| Crystal | Symmetry | System | Theory | Result | measured |
|---|---|---|---|---|---|
| BaCaNH | P63mc | +2.4% uniaxial strain along [0001] | HSE06 | calculated E_g^dir 2.731 eV; E(ε) − E(0) 2.275 meV per atom; applied uniaxial stress (σ > 0 for tension) 1.580 GPa | - |
| Mg2Hg3SSe4 | R3m | - | MACE-MPA-0 (machine-learned potential) | Voigt–Reuss–Hill shear modulus 13.85 GPa; E_VRH 37.44 GPa; stiffness matrix element C11 66.47 GPa; stiffness matrix element C12 33.13 GPa; stiffness matrix element C13 27.30 GPa; stiffness matrix element C33 69.26 GPa | - |
| cesium monouranate (Cs₂UO₄) | Cmmm, no. 65 | +3% uniaxial deformation along [100] | SG4 | E(ε) − E(0) 1.198 meV per atom; applied uniaxial stress (σ > 0 for tension) 0.561 GPa | - |
| Ag₃NbSe₃Te | R3m, no. 160 | - | DD-RSH-CAM | strong optical absorption onset E_onset at 10 μm⁻¹ 3.187 eV; reflectance at 589 nm 19.92 %; refractive index n (λ = 589 nm) 2.612; extinction coefficient at 589 nm 0.000; refractive index n (λ = 193 nm) 1.524; extinction coefficient at 193 nm 1.226 | - |
| NbWIrCu | Pmm2, no. 25 | - | WC | density of electronic states g(E) within roughly 0.2 eV on either side of the Fermi level 0.626 states/eV per atom; Fermi-surface average of v_F 4.198 10⁵ m/s | - |
| BaGe₂O₃ | C2/c, no. 15 | pressure: 2 GPa | G0W0+BSE | median ħω of optical transitions 6.204 eV | - |
| AlGaBr₆ | Fm3̄m, no. 225 | - | GGA-PBEsol | density of electronic states g(E) within roughly 0.2 eV on either side of the Fermi level 0.468 states/eV per atom | - |
| Zr4AsSe5 | C2/m | -2.4% biaxial strain in the (001) plane | MACE-MPA-0 (machine-learned potential) | volume 23 Å³/atom | - |
| Cd₃Zn₃S₄Se₂ | C2/m, no. 12 | same cell size and shape as Cd₃Sn₃S₄Se₂ | r²SCAN | calculated E_g 0.7 eV | - |
| MgPb₃Sn₂S₆ | P3m1, no. 156 | (0001) plane strained biaxially by -0.5% | PBE0 | calculated E_g^dir 1.024 eV | - |
| CrPb4S2Te3 | I4mm | - | PET-OMat-S (machine-learned potential) | formation energy -0.3 eV atom⁻¹ | - |
| ZnSi2O5 | C2/c | - | GGA-PBEsol | harmonic average of the effective mass of holes over crystal directions 2.049 m_0 | - |
| Ag3AsS3 | R3c | - | r²SCAN | volume 22 Å³/atom | volume = 20.98 Å³/atom (diffraction) |
| Pt₂Ga₂Sn | P3̄m1, no. 164 | - | GGA-PBEsol | volume 18 Å³/atom | - |
| C₃H₆O | P2₁/c, no. 14 | pressure: 1.5 GPa | rVV10 | volume 7 Å³/atom | C3H6O (P21/c) at ambient pressure: volume = 8.25 Å³/atom (295 K, diffraction) |
| NbIrSi | F4̄3m, no. 216 | - | GGA-PBEsol | bulk modulus B 219 GPa | - |